First-principles data

Within MACE-MPA-0 (machine-learned potential), MgHgSe₂ (No. 122) is found to have an energy of formation of -0.7 eV/atom.
Hg2Be3S5 (R3m) was studied in r2SCAN+D4, where its energy of formation equals -0.7 eV/atom.
Within DFT (r2SCAN), HfNbWC₂ (No. 160) is found to have an energy of formation of -0.6 eV/atom.
Within r2SCAN+SOC, Cd₃PbSn₂Se₄Te₂ (No. 5) (remark: doubtful: it includes the strain energy of another functional's geometry) is found to have an energy of formation of -0.5 eV/atom.
Ag₂Zn₂In₂TeSe₅ (No. 1) was studied in mBEEF (remark: doubtful: it includes the strain energy of another functional's geometry), where its energy of formation equals -0.5 eV/atom.
Within DFT (r2SCAN), Ti₂BP (No. 194) is found to have an energy of formation of -0.9 eV/atom.
Within hybrid DFT (HSE06), CsKTe (No. 129) is found to have an energy of formation of -1.1 eV/atom.
Within DFT (r2SCAN), MgZn5S2Te4 (P3m1) is found to have an energy of formation of -0.7 eV/atom.
pyrochlore Lu₂Zr₂O₇ was studied in MACE-MPA-0 (machine-learned potential), where its energy of formation equals -3.6 eV/atom.
InAl₄P₅ (No. 160) was studied in DFT (LDA), where its energy of formation equals -0.5 eV/atom.
Ca3MnCuO5 (Imm2) was studied in AM05, where its energy of formation equals -2.3 eV/atom.
Cd₅STe₄ (No. 160) was studied in DFT-PBEsol, where its energy of formation equals -0.4 eV/atom.
Within hybrid DFT (HSE06), Al₄CO₄ (No. 36) is found to have an energy of formation of -2.4 eV/atom. As measured, it has a formation enthalpy of -2303 kJ/mol (powder, 298.15 K, vapour pressure measurements).
CdIn₂GeSbAs₃ (No. 8) was studied in PET-OMat-S+D3(BJ) (machine-learned potential), where its energy of formation equals 0.0 eV/atom.
Within PET-MAD-S 1.6 (machine-learned potential), LaGaSe₂ (No. 4) is found to have an energy of formation of -1.5 eV/atom.
Within SevenNet-0 (machine-learned potential), CdZnO₂ (No. 141) is found to have an energy of formation of -1.2 eV/atom.
Within DFT (r2SCAN), LiTiRuAs (No. 216) is found to have an energy of formation of -0.7 eV/atom.
YTlSe₃ (No. 160) was studied in HSE06+D3(BJ) (remark: doubtful: it includes the strain energy of another functional's geometry), where its energy of formation equals -1.2 eV/atom.
Within r2SCAN+SOC, Be₃MgS₃Se (No. 156) is found to have an energy of formation of -1.2 eV/atom.
Within PET-MAD-S 1.6 (machine-learned potential), Pb₇Si₃C₄ (No. 160) is found to have an energy of formation of 0.8 eV/atom.
Within r2SCAN+SOC, B5P3AsSb (R3m) (remark: doubtful: it includes the strain energy of another functional's geometry) is found to have an energy of formation of -0.1 eV/atom.
AuCoP (No. 216) was studied in hybrid DFT (HSE06), where its energy of formation equals 0.0 eV/atom.
BaScZn₂Ge₂ (No. 164) was studied in DFT (r2SCAN), where its energy of formation equals -0.6 eV/atom.
Cd₃Hg₂Te₅ (No. 160) was studied in DFT-PBEsol, where its energy of formation equals -0.3 eV/atom.
Within PET-OMAD-S+D3(BJ) (machine-learned potential), Rb₃K₂AgBi₂ (No. 166) is found to have an energy of formation of -0.4 eV/atom.
Cd4SnSe2Te3 (R3m) was studied in DFT (LDA) (remark: doubtful: it includes the strain energy of another functional's geometry), where its energy of formation equals -0.3 eV/atom.
TiRuCu₄ (No. 216) was studied in WC, where its energy of formation equals 0.0 eV/atom.
ZnHgO2 (C2/c) was studied in DFT (r2SCAN), where its energy of formation equals -0.9 eV/atom.
Within DFT (r2SCAN), InBiO2 (P63/mmc) is found to have an energy of formation of -1.4 eV/atom.
WMoRh₂ (No. 123) was studied in PET-OMat-S (machine-learned potential), where its energy of formation equals -0.2 eV/atom.
CaTeF₆ (No. 12) was studied in DFT-PBEsol, where its energy of formation equals -2.8 eV/atom.
SbAsO₄ (No. 109) was studied in hybrid DFT (HSE06), where its energy of formation equals -1.1 eV/atom.